Computed values

DFT-PBE run on HfZrO4 (hafnium zirconium oxide) (space group Pc), neutral hafnium interstitial (Hf(i)), 24-atom supercell finished: theoretical largest E_g near the Fermi energy = 2.197 eV, theoretical E_LUMO − E_HOMO = 0.260 eV
hybrid DFT (HSE06) run on CsHgF3 (cesium mercury fluoride) (space group P4/mmm), biaxially strained by -1.2% in the (001) plane finished: theoretical largest E_g near the Fermi energy = 2.341 eV, theoretical E_LUMO − E_HOMO = 2.341 eV
DFT-PBEsol run on LiLa4AuO8 (lithium lanthanum gold oxide) (space group Cmmm), neutral gold antisite on the lanthanum site (Au(La)) (site 2 of 2), 28-atom supercell finished: theoretical largest E_g near the Fermi energy = 1.742 eV, theoretical E_LUMO − E_HOMO = 1.742 eV
hybrid DFT (HSE06) run on BaSrTi2O6 (space group P4mm) finished: theoretical largest E_g near the Fermi energy = 3.219 eV, theoretical E_LUMO − E_HOMO = 3.219 eV [experiment: Ba0.5Sr0.5TiO3 (alloy, Pm-3m): optical gap 3.96 eV (film)]
DFT-PBE run on monoclinic WO3 (space group P21/c), neutral O vacancy (site 2 of 6), 32-atom cell finished: theoretical largest E_g near the Fermi energy = 1.000 eV, theoretical E_LUMO − E_HOMO = 0.000 eV [experiment: undoped WO3 (monoclinic, P21/c): band gap 2.79 eV (powder, sheet-like crystals with predominant {002} facets)]
hybrid DFT (HSE06) run on Sc2InAlN4 (scandium indium aluminum nitride) (space group P2/m), manganese dopant on a scandium site (Mn(Sc)) (site 1 of 2), ε_biaxial = -0.5%, strain plane (001) in the ordered-cell basis, doping level 1/8 (remark: doubtful) finished: theoretical largest E_g near the Fermi energy = 1.481 eV
hybrid DFT (HSE06) run on WMoSe4 (space group P-6m2) finished: theoretical largest E_g near the Fermi energy = 1.361 eV, theoretical E_LUMO − E_HOMO = 1.361 eV [experiment: Mo0.5W0.5Se2 (monolayer, P63/mmc): optical gap 1.57 eV (monolayer, 300 K, photoluminescence)]
DFT (LDA) run on Sc2GaAlO6 (scandium gallium aluminum oxide) (space group R3), neutral oxygen vacancy (V(O)) (site 1 of 2), 40-atom supercell finished: theoretical largest E_g near the Fermi energy = 2.578 eV, theoretical E_LUMO − E_HOMO = 2.578 eV
hybrid DFT (HSE06) run on W2SSe3 (space group P3m1) finished: theoretical largest E_g near the Fermi energy = 1.441 eV, theoretical E_LUMO − E_HOMO = 1.441 eV
hybrid DFT (HSE06) run on AlN (aluminum nitride) (space group Fm-3m) finished: theoretical largest E_g near the Fermi energy = 6.004 eV, theoretical E_LUMO − E_HOMO = 6.004 eV [experiment: AlN (wurtzite, P63mc): band gap 6.28 eV (300 K)]
PBE0 run on Bi4V4O15Cl (space group P1) (remark: doubtful) finished: theoretical largest E_g near the Fermi energy = 3.305 eV
DFT-PBE run on LaCuOS (space group P4/nmm), selenium dopant on a sulfur site (Se(S)), 1 out of 8 finished: theoretical largest E_g near the Fermi energy = 1.610 eV, theoretical E_LUMO − E_HOMO = 1.610 eV [experiment: undoped LaCuOS (P4/nmm): band gap 3.1 eV (298 K)]
HSE06@PBE run on GeSi2N4 (space group Cc) finished: theoretical largest E_g near the Fermi energy = 4.728 eV, theoretical E_LUMO − E_HOMO = 4.728 eV
HSEsol run on MgTa2O6 (magnesium tantalum oxide) (space group Pmn21) finished: theoretical largest E_g near the Fermi energy = 4.603 eV, theoretical E_LUMO − E_HOMO = 4.603 eV [experiment: MgTa2O6 (P42/mnm): optical gap 4.28 eV (at an unstated temperature, from the absorption edge in transmission, on a single crystal)]
hybrid DFT (HSE06) run on SnSi4C5 (space group R3m) finished: theoretical largest E_g near the Fermi energy = 1.721 eV, theoretical E_LUMO − E_HOMO = 1.721 eV
HSE06@PBE run on PdPt3S4 (palladium platinum sulfide) (space group Fmmm), neutral sulfur vacancy (V(S)), 24-atom supercell finished: theoretical largest E_g near the Fermi energy = 1.132 eV, theoretical E_LUMO − E_HOMO = 1.132 eV
HSEsol run on MgCdZn4O6 (magnesium cadmium zinc oxide) (space group Cm), neutral zinc vacancy (V(Zn)) (site 3 of 4), 36-atom supercell finished: theoretical largest E_g near the Fermi energy = 1.637 eV, theoretical E_LUMO − E_HOMO = 0.000 eV, total spin moment per cell = 2 μB, maximum local spin moment = 0.494 μB
DFT-PBE run on Cd3Zn3S5Se (space group P3m1) finished: theoretical largest E_g near the Fermi energy = 1.247 eV, theoretical E_LUMO − E_HOMO = 1.247 eV
HSE06@PBE run on BiSbSTe2 (space group P1), neutral Te vacancy (site 1 of 4), 30-atom cell finished: theoretical largest E_g near the Fermi energy = 0.663 eV, theoretical E_LUMO − E_HOMO = 0.663 eV
RPBE run on HfSiC2 (space group Cmc21), (10-10) biaxial strain ε_∥ = +1.5%, ordered-cell indexing finished: theoretical largest E_g near the Fermi energy = 1.033 eV, theoretical E_LUMO − E_HOMO = 1.033 eV
B3LYP run on HfSi4C5 (space group I-4) finished: theoretical largest E_g near the Fermi energy = 3.222 eV, theoretical E_LUMO − E_HOMO = 3.222 eV
DFT (LDA) run on Al3GaO6 (aluminum gallium oxide) (space group R3) finished: theoretical largest E_g near the Fermi energy = 4.682 eV, theoretical E_LUMO − E_HOMO = 4.682 eV [experiment: Al3GaO6 (alloy, R-3c): band gap 7.88 eV (film, XPS energy-loss onset)]
DFT-PBEsol run on MoSeS (space group P-3m1), tungsten dopant on a molybdenum site (W(Mo)) (next to 6 S), 1 out of 12 finished: theoretical largest E_g near the Fermi energy = 0.654 eV, theoretical E_LUMO − E_HOMO = 0.654 eV [experiment: MoSeS (P3m1): optical gap 1.68 eV (film, 1 layer, photoluminescence)]
DFT-PBE run on GaAl5As6 (space group P3m1), Si substituting for Al (site 4 of 5), 5% Si finished: theoretical largest E_g near the Fermi energy = 0.634 eV, theoretical E_LUMO − E_HOMO = 0.000 eV